{"formula": "Li2MoAl", "sg": "No. 129", "xc": "DFT-r2SCAN", "mean atomic volume [Å³/atom]": 17}
{"formula": "TiReSi", "sg": "No. 189", "xc": "DFT-PBE", "net magnetization [μ_B/atom]": 0.0}
{"formula": "K2NiMnCl6", "sg": "No. 11", "xc": "r2SCAN+U+rVV10", "density [g/cm³]": 2.92, "E_hull (compound itself excluded from the hull) [meV per atom]": 19}
{"formula": "KCuSe4", "sg": "No. 19", "xc": "DFT-r2SCAN", "heat of formation [eV atom⁻¹]": -0.5}
{"formula": "Y2CF2", "sg": "No. 164", "xc": "r2SCAN+rVV10", "theoretical E_gap [eV]": 1.4}
{"formula": "NiCoAlO4", "sg": "No. 74", "xc": "r2SCAN+U", "B0 [GPa]": 217}
{"formula": "Nb2Al", "sg": "No. 139", "case": "spin-restricted", "xc": "DFT-r2SCAN", "density [g/cm³]": 6.76, "cohesive energy [eV atom⁻¹]": 5.68, "density of states at the Fermi energy [per eV per atom]": 1.12, "lab value": "Nb2Al (P42/mnm): density 6.9 g/cm³"}
{"formula": "CrBe4Al", "sg": "P3m1", "xc": "DFT-PBEsol", "maximum local magnetic moment [μB]": 1.74, "volume magnetization μ0M [T]": 0.19, "absolute spin polarisation at the Fermi level [%]": 44}
{"formula": "CsHfF5", "sg": "No. 123", "case": "element: F, site: F1", "xc": "the Bethe-Salpeter equation for an X-ray absorption spectrum (on r2SCAN's bands)", "X-ray absorption cross section at the first maximum of the fluorine K edge from the Bethe–Salpeter equation [Mb]": 2.004}
{"formula": "dibarium ferrite", "sg": "No. 15", "xc": "DFT-r2SCAN", "density [g/cm³]": 5.22, "E_hull (compound itself excluded from the hull) [meV per atom]": 50, "cohesive energy [eV atom⁻¹]": 5.34}
{"formula": "full-Heusler Co2FeSi", "case": "transition: Curie", "xc": "PBE linear response, mean field", "MFA Curie temperature from linear-response Jij [K]": 1487}
{"formula": "Mn3SiO8", "sg": "No. 3", "xc": "r2SCAN+U", "modulus of rigidity [GPa]": 163.7, "Young modulus [GPa]": 404}
{"formula": "Rb4OBr2", "sg": "No. 139", "xc": "DFT-r2SCAN", "density [g/cm³]": 3.36, "E_hull (compound itself excluded from the hull) [meV per atom]": 8, "cohesive energy [eV atom⁻¹]": 2.81}
{"formula": "Tl2Cu3O4", "sg": "No. 139", "xc": "rev-vdW-DF2", "heat of formation [eV atom⁻¹]": -0.6}
{"formula": "Ba2NiRhO6", "sg": "No. 225", "xc": "DFT-HSE06", "heat of formation [eV atom⁻¹]": -1.6}
{"formula": "KBaIr2Ge6", "sg": "No. 99", "xc": "DFT-r2SCAN", "heat of formation [eV atom⁻¹]": -0.4}
{"formula": "Li2CuFeO4", "sg": "No. 119", "xc": "r2SCAN+U", "mean atomic volume [Å³/atom]": 9}
{"formula": "PdClF", "sg": "No. 14", "xc": "DFT-r2SCAN", "net magnetization [μ_B/atom]": 0.0}
{"formula": "holmium oxide", "sg": "No. 167", "xc": "DFT-r2SCAN", "mean atomic volume [Å³/atom]": 14, "lab value": "Ho2O3 (Ia-3): volume 14.91 Å³/atom (diffraction)"}
{"formula": "Sc4HgF2", "sg": "No. 164", "xc": "DFT-r2SCAN", "maximum local magnetic moment [μB]": 0.32, "volume magnetization μ0M [T]": 0.00, "absolute spin polarisation at the Fermi level [%]": 0.0, "E(lowest non-FM order) − E(FM) [meV per magnetic atom]": -6}
{"formula": "KFeHfTe4", "sg": "No. 8", "case": "transition: Néel", "xc": "PBE force theorem", "force-theorem Weiss temperature [K]": -810}
{"formula": "mercurous chloride", "sg": "No. 63", "xc": "r2SCAN+rVV10", "heat of formation [eV atom⁻¹]": -0.7, "lab value": "Hg2Cl2 (calomel, I4/mmm): formation enthalpy -265.37 kJ/mol, or -0.68759 eV/atom (298 K)"}
{"formula": "EuCd2Sb2", "sg": "P-3m1", "xc": "DFT-r2SCAN", "mean atomic volume [Å³/atom]": 30}
{"formula": "CsNaCoI4", "sg": "No. 62", "xc": "r2SCAN+rVV10", "theoretical E_gap [eV]": 1.9}